Task: estimate the DFT-LDA result for the (010) surface plane of ZnHgCdTe3 in Imm2 (4.5 Å film) (remark: doubtful: it includes the strain energy of another functional's geometry).
Answer: surface formation energy 0.28 J m-2

Task: estimate the GGA-PBE result for PtCoAl in I4mm.
Answer: DOS within ~0.2 eV of E_F 1.130 states/eV per atom, average v_F 2.448 10⁵ m/s, DOS spin polarization near E_F -58.19 % and largest atomic spin magnetic moment 0.976 Bohr magnetons

Q: What does GGA-PBEsol give for the (110) surface plane of ordered TiGa0.5Al0.5 in P4/mmm (8.0 Å film)?
A: The DOS within ~0.2 eV of E_F is 1.105 states/eV per atom.

Q: What does r2SCAN meta-GGA give for a neutral interstitial B atom in tantalum mononitride in P-6m2 (under -2.4% of biaxial strain in the (0001) plane, 36-atom cell, N-rich)?
A: The defect formation energy is 6.69 eV.

Q: What does GGA-PBE give for BiTlF4 in P-42_1m?
A: The cell length a is 5.777 Å, the length of lattice vector c is 8.132 Å, the ρ is 5.989 g/cc, the avg. NN distance r_NN is 2.311 Å and the mean separation ⟨d⟩ between thallium and its 6 closest neighbors is 2.840 Å.

Task: estimate the GGA-PBE result for the neutral S vacancy in ordered TiSe0.5S0.5 in Imm2 (32-atom cell).
Answer: avg. 1NN radial relaxation around the defect (+ outward, − inward) 0.044 Å and displacement d_max of the most displaced host atom 0.063 Å

Task: estimate the GGA-PBEsol result for an Ag-for-Cu substitution (site 1 of 3) in Sn2CuAu in P312 (11.1% Ag).
Answer: DOS within ~0.4 eV of E_F 0.356 states/eV per atom

Q: What does GGA-PBEsol give for the neutral As vacancy (site 3 of 4) in ordered AlP0.2As0.8 in Cm (30-atom cell) (remark: doubtful: the moment doesn't fit the electron count, so bands are partly filled on this k-mesh)?
A: The net spin magnetization integrated over the cell is 0.831 Bohr magnetons and the largest atomic spin magnetic moment is 0.037 Bohr magnetons.

Task: estimate the r2SCAN meta-GGA result for the (010) surface of HfNiGeSi in P21/m (5.5 Å film).
Answer: DOS within ~0.2 eV of E_F 0.640 states/eV per atom

Q: What does GGA-PBE give for the (100) surface plane of molybdenum digermanide in Pnma (9.5 Å film)?
A: The electron work function is 4.59 eV.

Q: What does DFT-LDA give for a 2D sheet of gamma-indium monoselenide in R3m (1 layer)?
A: The cleavage energy E_cl is 0.17 J m-2.

Q: What does GGA-PBE give for diiron arsenide in P-62m?
A: The magnetic moment per atom is 1.03 μ_B/atom.

Q: What does optB88-vdW give for W2AlSi3 in P4mm?
A: The DOS within ~0.4 eV of E_F is 0.331 states/eV per atom.

Q: What does GGA-PBE give for a Ga-for-Mg substitution in MnMgBaO3 in C2 (1 in 6) (remark: doubtful)?
A: The net spin magnetization integrated over the cell is 0.041 Bohr magnetons and the largest atomic spin magnetic moment is 4.208 Bohr magnetons.

Task: estimate the GGA-PBE result for a Zn-for-Al substitution in SbNi2AlO6 in R3 (1 in 4).
Answer: substitution energy E_sub 4.29 eV

Q: What does GGA-PBE give for TaNbC2 in P4/mmm?
A: The DOS within ~0.2 eV of E_F is 0.329 states/eV per atom and the average v_F is 8.637 10⁵ m/s.

Task: estimate the GGA-PBEsol result for Y2K2SO3 in Pm.
Answer: calculated electronic band gap 2.68 eV

Task: estimate the GGA-PBEsol result for TiO2 in P3221.
Answer: volume per atom 19.7 Å^3/atom
In the lab, TiO2 (P42/mnm) shows a volume of 10.41 Å³/atom (diffraction).

Q: What does HSE06 hybrid DFT give for the (001) surface plane of anatase hafnium dioxide (10.6 Å film)?
A: The calculated electronic band gap is 5.11 eV.
As measured, bulk HfO2 (monoclinic, P21/c) has a band gap of 5.7 eV.

Q: What does r2SCAN meta-GGA give for the (100) surface plane of NbTiO4 in I-4m2 (3.9 Å film)?
A: The surface formation energy is 0.71 J m-2.

Q: What does GGA-PBE give for a (100) film of VReSi4 (about 8 Å thick ({001} on the underlying tetragonal axes))?
A: The electron work function is 4.47 eV.

Q: What does PET-OMat-S (machine-learned potential) give for CaNiZnP2 in I-4m2?
A: The volume per atom is 15.9 Å^3/atom.

Task: estimate the WC result for the (110) surface plane of zinc-blende tin carbide in F-43m (5.4 Å film, hydrogen-capped).
Answer: calculated minimum direct band gap 2.590 eV

Task: estimate the SevenNet-l3i5 (machine-learned potential) result for NbTaCP in P-6m2.
Answer: elastic stiffness c11 249.1 GPa, elastic stiffness c12 316.2 GPa, elastic stiffness c13 103.9 GPa, elastic stiffness c33 582.4 GPa and elastic stiffness c44 43.08 GPa